## RbKCs₂S₆ (Cm)
PET-MAD-S 1.6 (machine-learned potential) results
V/N: 31.7 Å^3/atom

## MnS (I4/mmm)
PET-OMat-S (machine-learned potential) results
V/N: 15.4 Å^3/atom
lab value: MnS (F-43m): volume 21.95 Å³/atom (diffraction)

## ZnMn (Pm3̄m)
DFT (PBEsol) results
V/N: 12.7 Å^3/atom
lab value: volume 14.47 Å³/atom (diffraction)

## CaSrF₄ (P4/mmm)
DFT (PBEsol) results
V/N: 14.6 Å^3/atom

## TaTi₂Ge₃ (P2/c)
LAK results
V/N: 17.4 Å^3/atom

## Ge₆Se₇S₅ (P1)
MACE-MPA-0 (machine-learned potential) results
remark: doubtful: it relaxed to a cell whose proportions differ from the given one's by over 8%
V/N: 30.5 Å^3/atom

## Zn₆P₃BrCl₂ (P31m)
PBE+D3(BJ) results
V/N: 22.6 Å^3/atom

## Au₂K₂GeSe₄ (Fddd)
DFT (PBE) results
V/N: 29.8 Å^3/atom

## Hg₂STe (R3m)
PET-MAD-S 1.6 (machine-learned potential) results
V/N: 30.7 Å^3/atom

## Al₂GaN₃ (P3̄m1)
PET-OMAD-S (machine-learned potential) results
V/N: 8.7 Å^3/atom

## GeBi2Se2Te2 (R3m)
DFT-LDA results
V/N: 28.3 Å^3/atom

## orthorhombic PdSe₂ (Pbca)
DFT (PBE) results
V/N: 20.5 Å^3/atom
lab value: volume 21.20 Å³/atom (diffraction)